DFT results

Cu2NiSn (No. 129) by PET-OMat-S (machine-learned potential) => cell volume per atom 13.9 Å^3/atom; vs measured: Cu2NiSn (Fm-3m): volume 13.26 Å³/atom (diffraction)
AlGaO3 (No. 169) by MACE-MPA-0 (machine-learned potential) => cell volume per atom 13.3 Å^3/atom
TiWAs2 (Pmc21) by DFT-PBEsol => cell volume per atom 16.2 Å^3/atom
MnPbTeO6 (No. 149) by DFT-r2SCAN (remark: not the ground state) => cell volume per atom 13.6 Å^3/atom
WRh3 (I4/mmm) by MACE-MPA-0 (machine-learned potential) => cell volume per atom 14.6 Å^3/atom; vs measured: WRh3 (P63/mmc): volume 14.00 Å³/atom (diffraction)
Pt2Pd2Ni5 (C2/m) by DFT-PBEsol => cell volume per atom 12.5 Å^3/atom
L12 Fe3Pt (Pm-3m) by DFT-r2SCAN => cell volume per atom 13.1 Å^3/atom; vs measured: volume 12.97 Å³/atom (diffraction)
Mg2Rh2Al (No. 127) by DFT-PBEsol => cell volume per atom 16.3 Å^3/atom